DFT results

Task: estimate the r2SCANh result for BaGe2SeS4 [No. 5].
Answer: calculated bandgap 3.5 eV

Task: estimate the r2SCAN+U result for Co2FeO4 [No. 141].
Answer: calculated bandgap 0.0 eV

Task: estimate the HSE06 result for LiBC2N4 [No. 7].
Answer: calculated bandgap 6.5 eV

Task: estimate the DD-r2SCANH result for diopside (CaMgSi2O6).
Answer: calculated bandgap 9.1 eV

Task: estimate the HSE06 result for AgLu2CuTe4 [No. 160].
Answer: calculated bandgap 1.2 eV

Task: estimate the HSE06 result for AgIn5Se8 [No. 111].
Answer: calculated bandgap 1.2 eV
As measured, it has a band gap of 1.1 eV (polycrystal, UV-vis absorption edge).

Task: estimate the HSE06 result for half-Heusler LuPdSb [No. 216].
Answer: calculated bandgap 0.4 eV

Q: What does r2SCAN+U give for Mn5TeO8 [R-3m]?
A: The calculated bandgap is 0.2 eV.

Q: What does r2SCAN give for Cu2(PO4)F [C2/c]?
A: The calculated bandgap is 1.1 eV.

Task: estimate the PBE0 result for Cs2ZrF6 [No. 164].
Answer: calculated bandgap 10.1 eV

Task: estimate the HSE06 with spin-orbit coupling result for LiPbIrF6 [No. 149].
Answer: calculated bandgap 3.2 eV

Q: What does HSE06 give for NaBrF2 [No. 166]?
A: The calculated bandgap is 3.1 eV.

Task: estimate the HSE06 result for ordered Bi2Te1.5Se1.5 [No. 166].
Answer: calculated bandgap 1.0 eV

Q: What does HSE06+D3 give for Th2CTe2 [No. 166]?
A: The calculated bandgap is 0.0 eV.

Task: estimate the HSE06 result for SrCa2MoO6 [No. 14].
Answer: calculated bandgap 3.7 eV

Q: What does r2SCAN give for YMn2Co3 [No. 191]?
A: The calculated bandgap is 0.0 eV.

Q: What does HSE06 give for PNCl2 [No. 33]?
A: The calculated bandgap is 5.8 eV.

Q: What does r2SCAN give for TaON [No. 31]?
A: The calculated bandgap is 2.0 eV.
As measured, TaON (P21/c) has a band gap of 2.4 eV (powder, metal-loaded photocatalyst).

Q: What does r2SCAN give for KLiMnO2 [No. 12]?
A: The calculated bandgap is 2.0 eV.

Q: What does HSE06 give for MgMn2Te3 [No. 129]?
A: The calculated bandgap is 2.4 eV.

Task: estimate the HSE06 result for TlLaTiO4 [No. 129].
Answer: calculated bandgap 3.2 eV

Q: What does HSE06 give for Ca4MgSe3F4 [No. 166]?
A: The calculated bandgap is 3.7 eV.

Task: estimate the HSE06 result for Tl5InS3 [No. 143].
Answer: calculated bandgap 0.1 eV

Task: estimate the HSE06 result for Y2O2Se [No. 164].
Answer: calculated bandgap 3.2 eV

Q: What does r2SCAN give for Na2ZnCo2O5 [No. 8]?
A: The calculated bandgap is 1.3 eV.

Q: What does HSE06 give for MgCN2 [R-3m]?
A: The calculated bandgap is 5.2 eV.

Q: What does r2SCAN give for Ba4PbBi2 [I-42d]?
A: The calculated bandgap is 0.0 eV.

Task: estimate the r2SCAN+rVV10 result for TlBiO2 [No. 11].
Answer: calculated bandgap 1.5 eV

Task: estimate the r2SCAN result for Th2Ni2Sn [No. 65].
Answer: calculated bandgap 0.0 eV

Task: estimate the r2SCAN result for LaEuO2Se [No. 107].
Answer: calculated bandgap 0.0 eV

Task: estimate the PBE result for BeSiN2 [No. 26].
Answer: calculated bandgap 5.0 eV

Q: What does r2SCAN+rVV10 give for K2NaSb [No. 131]?
A: The calculated bandgap is 1.2 eV.